Simulation summary

GdV2Ge2 (I4/mmm)
functional: GGA-PBE
net moment: 1.41 μB/atom

bcc K
functional: optB88-vdW
volume: 61.9 Å³/atom
experiment: volume = 72.23 Å³/atom (78 K, diffraction)

K2PbSnIBr5 (Pmmm)
functional: MACE-MPA-0 (machine-learned potential)
energy of formation: -1.26 eV/atom

Pb2SnSeTe2 (P-3m1)
functional: GGA-PBE
volume: 32.7 Å³/atom

chalcopyrite CuInSe2 (I-42d), +1.5% biaxial strain in the (001) plane
functional: r²SCAN
energy relative to the unstrained cell: 2.083 meV/atom
mean in-plane stress, positive in tension: 0.903 GPa

tsumoite (BiTe), -1.5% biaxial strain in the (0001) plane
functional: GFN1-xTB (tight binding)
energy relative to the unstrained cell: 2.200 meV/atom
mean in-plane stress, positive in tension: -0.731 GPa

orthorhombic TlI
functional: r2SCAN+rVV10
energy of formation: -0.92 eV/atom
experiment: formation enthalpy = -31.1 kcal/mol (298 K)

HfTaSi2O8 (C2/m), -0.75% biaxial strain in the (100) plane
functional: PBE+D3(BJ)
volume: 12.3 Å³/atom

Zr3SiO8 (R-3m)
functional: GGA-PBEsol
density: 5.870 g/cm³
mean distance to the nearest neighbour: 2.045 Å
lattice constant a: 3.565 Å
lattice constant c: 33.14 Å
mean distance from the Si site to its 8 nearest neighbours: 2.022 Å

ZrGeSi2O8 (I-4), -0.75% biaxial strain in the (001) plane
functional: SevenNet-0+D3(BJ) (machine-learned potential)
energy relative to the unstrained cell: 1.333 meV/atom
mean in-plane stress, positive in tension: -3.071 GPa

HfTiC (R3m), +0.5% biaxial strain in the (10-10) plane
functional: PET-OMAD-S (machine-learned potential)
volume: 14.6 Å³/atom

CdSnMgO3 (Pmm2)
functional: r²SCAN
energy of formation: -1.66 eV/atom

ordered CuGa0.5Al0.5O2 (P-3m1)
functional: LDA
volume: 10.2 Å³/atom

Ta3SiC4 (P-43m), +1.5% shear strain between [001] and [110]
functional: PET-OMAD-S (machine-learned potential)
energy relative to the unstrained cell: 0.648 meV/atom
shear stress: 1.170 GPa

InBPSb (R3m)
functional: GGA-PBEsol
transverse speed of sound in a polycrystal: 2.936 km/s
elastic Debye temperature: 348.8 K

SrTi2ZrO6 (R32)
functional: r²SCAN
density of states within about 0.2 eV of the Fermi level: 0.328 states/eV per atom
spin polarisation near the Fermi level: 92.41 %
largest spin moment on one atom: 0.585 μB